Computed values

crystal & space group & lab value & theory & result \\
\hline
Ti5CN4 & Immm & Ti5CN4 (alloy, Fm-3m): Young's modulus 451 GPa (298 K, sound velocity), Poisson's ratio 0.212 (298 K, sound velocity) & SevenNet-0 (machine-learned potential) & shear modulus (Hill average) 153.2 GPa; Young's modulus (Hill average) 389.9 GPa; Poisson's ratio (Hill average) 0.272; longitudinal speed of sound in a polycrystal 9.653 km/s; transverse speed of sound in a polycrystal 5.400 km/s; elastic Debye temperature 838.8 K \\
Zn4SO3 & P-43m & - & SevenNet-0 (machine-learned potential) & shear modulus (Hill average) 33.16 GPa; Young's modulus (Hill average) 89.96 GPa; energy of mixing from ZnO and ZnS in the F-43m structure 81.17 meV/atom; Poisson's ratio (Hill average) 0.356; longitudinal speed of sound in a polycrystal 5.439 km/s; transverse speed of sound in a polycrystal 2.570 km/s \\
Cs8BaPbBr12 & R-3 & - & PET-OMat-S (machine-learned potential) & shear modulus (Hill average) 4.73 GPa; Young's modulus (Hill average) 12.15 GPa; highest zone-centre vibration of the computed cell 121.0 cm⁻¹; Poisson's ratio (Hill average) 0.283; longitudinal speed of sound in a polycrystal 2.027 km/s; transverse speed of sound in a polycrystal 1.115 km/s \\
PtAu & P4/mmm & - & r²SCAN & shear modulus (Hill average) 34.76 GPa; Young's modulus (Hill average) 98.74 GPa; energy of mixing from Pt and Au in the Fm-3m structure 79.49 meV/atom; Poisson's ratio (Hill average) 0.420; longitudinal speed of sound in a polycrystal 3.571 km/s; transverse speed of sound in a polycrystal 1.323 km/s \\
Mg2Si (magnesium silicide) & Fm-3m & shear modulus 47.6 GPa (Voigt average from measured stiffnesses), Young's modulus 117 GPa, C11 121 GPa, C12 22 GPa, C44 46 GPa, Poisson's ratio 0.18 & MACE-MPA-0+D3(BJ) (machine-learned potential) & shear modulus (Hill average) 35.74 GPa; Young's modulus (Hill average) 88.27 GPa; elastic constant C11 106.6 GPa; elastic constant C12 29.99 GPa; elastic constant C44 34.12 GPa; Poisson's ratio (Hill average) 0.235 \\
Na10In2Se3S5 & P1 & - & MACE-MPA-0 (machine-learned potential) & shear modulus (Hill average) 10.12 GPa; Young's modulus (Hill average) 26.45 GPa; highest zone-centre vibration of the computed cell 285.1 cm⁻¹; energy of mixing from Na5InS4 and Na5InSe4 in the P21/m structure -0.236 meV/atom; Poisson's ratio (Hill average) 0.306; longitudinal speed of sound in a polycrystal 3.597 km/s \\
ZnHgS2 & Cm & - & Stillinger-Weber (force field) & shear modulus (Hill average) 22.13 GPa; Young's modulus (Hill average) 60.24 GPa; Poisson's ratio (Hill average) 0.361; longitudinal speed of sound in a polycrystal 4.070 km/s; transverse speed of sound in a polycrystal 1.899 km/s; elastic Debye temperature 226.1 K \\
Sr2Ca2Al6O13 & Fmm2 & - & SevenNet-l3i5 (machine-learned potential) & shear modulus (Hill average) 31.80 GPa; Young's modulus (Hill average) 84.91 GPa; highest zone-centre vibration of the computed cell 847.5 cm⁻¹; energy of mixing from Ca4Al6O13 and Sr4Al6O13 in the I-43m structure 4.192 meV/atom \\